r2SCAN+U gives NiAu2GeO4 [P2/m] a volume of 12 Å³/atom.
DFT (r2SCAN) predicts that SmAgO2 [R-3m] has a shear modulus of 27 GPa and a Young's modulus of 75 GPa.
When NiSb2O6 (P42/mnm) is measured, the ordered moment is 1.6 μB (for Ni, 1.5 K, neutron powder diffraction). DFT (r2SCAN) predicts that NiSb2O6 [P4_2/mnm] has a largest atomic moment of 1.66 μB, a magnetisation of 0.00 T and a lead of parallel spins over the best other order of -9 meV per magnetic atom.
Experimentally, LaGaOS2 (Pbcm) has a band gap of 3.0 eV (diffuse reflectance). DFT (r2SCAN) predicts that LaGaOS2 [Pbcm] has a calculated band gap of 2.3 eV.
perturbation theory (r2SCAN) predicts that La3CuSnSe7 [P6_3] has an electronic permittivity, as AMSET was given it of 8.1.
r2SCAN+U gives the MgNi4O8(11-26) surface [R-3m] a surface energy of 1.5 J/m2.
Meep, on r2SCAN predicts that Heusler Ni2MnSn has a contrast of the mask's dense lines of 97.0 % and a mask's difference in best focus between two pitches of 5.5 nm.
DFT (r2SCAN) gives the ScHf3N(021) surface [Pmn2_1] a surface energy of 1.9 J/m2.
DFT (r2SCAN) gives WMo2NiB3 [Cmcm] a volume of 10 Å³/atom.
hybrid DFT (HSE06) predicts that CuTaO3 [C2/m] (remark: without LO-TO splitting) has a highest zone-center phonon of 948 cm-1.
r2SCAN+rVV10 predicts that the Ca2WO5(21-1) surface [P2_1/c] has an ionization potential of 6.4 eV.
DFT (r2SCAN) predicts that B2 NiSi has a spread of the superconducting gap over the Fermi surface in r2SCAN, with any correction for spin-orbit coupling of 106 %, a London penetration depth without defects in r2SCAN, with any correction for spin-orbit coupling of 41 nm, a coherence length without defects in r2SCAN, with any correction for spin-orbit coupling of 1022 nm, a product of λ and the phonons' mean square energy in r2SCAN, with any correction for spin-orbit coupling of 166 meV² and a logarithmic mean energy of the phonons that couple in r2SCAN, with any correction for spin-orbit coupling of 13.5 meV.